Calculated properties

hafnium tantalum niobium silicide HfTaNbSi6 (space group P2) by WC -> ΔHf -0.59 eV per atom
Pd2Ni4ZnCd5 intermetallic (space group I4/mmm) by r2SCAN+rVV10 -> ΔHf -0.13 eV per atom
Ge6 Si1 Sn3 (space group R3m) by LDA (remark: doubtful: it includes the strain energy of another functional's geometry) -> ΔHf 0.06 eV per atom
V7Cu intermetallic (space group Im-3m) by HSE06 (remark: doubtful: it includes the strain energy of another functional's geometry) -> ΔHf 0.08 eV per atom
Y3ZnAl2 intermetallic (space group P4/mmm) by HSE06 -> ΔHf -0.48 eV per atom
TaTiMo10 intermetallic (space group C2/m) by MACE-MPA-0 (machine-learned potential) -> ΔHf -0.10 eV per atom
Cd1 O6 Se1 Sn1 (space group P312) by LDA -> ΔHf -1.19 eV per atom
zinc aluminum gallium selenide ZnAlGaSe4 (space group I-4) by PET-OMAD-S (machine-learned potential) -> ΔHf -0.70 eV per atom
BaSrMg intermetallic (space group F-43m) by AM05 -> ΔHf 0.18 eV per atom
Be1 Cd4 S1 Se4 (space group R3m) by r2SCAN+D4+SOC -> ΔHf -0.73 eV per atom
monoclinic aluminium niobate (space group C2/m) by PBEsol -> ΔHf -2.90 eV per atom
B1 Ga3 N2 P2 (space group Pm) by PBEsol -> ΔHf -0.33 eV per atom
Hf1 O8 Pb2 Si1 (space group I-4m2) by r²SCAN -> ΔHf -1.99 eV per atom
calcium zinc oxide CaZnO2 (space group I41/amd) by LDA (remark: doubtful: it includes the strain energy of another functional's geometry) -> ΔHf -2.37 eV per atom
palladium nickel silicide PdNiSi2 (space group Pmc21) by r²SCAN -> ΔHf -0.48 eV per atom
As1 Mo1 P1 (space group Cmc21) by r2SCAN+rVV10 -> ΔHf -0.46 eV per atom
Ca1 Cl2 I1 In1 (space group Cmc21) by PBEsol -> ΔHf -1.64 eV per atom
Ti2C (dititanium carbide) (space group Fd-3m) by PBEsol -> ΔHf -0.72 eV per atom
AlN (aluminum nitride) (space group P63/mmc) by r²SCAN -> ΔHf -1.29 eV per atom [expt.: AlN (P63mc): formation enthalpy = -318 kJ/mol (298 K, Kubaschewski thermochemical tables)]
ScAuSe2 (space group R-3m) by SCAN -> ΔHf -1.17 eV per atom
RuCo8 (space group I4/mmm) by PBEsol -> ΔHf 0.10 eV per atom
As4 Cd3 Hg1 Sb4 (space group R3m) by AM05 -> ΔHf 0.10 eV per atom
TaMoSi (space group Cmcm) by HSE06 (remark: doubtful: it includes the strain energy of another functional's geometry) -> ΔHf -0.40 eV per atom
As2 Cl1 F1 O6 Ti1 (space group P3) by r2SCAN+rVV10 (remark: doubtful: it includes the strain energy of another functional's geometry) -> ΔHf -1.93 eV per atom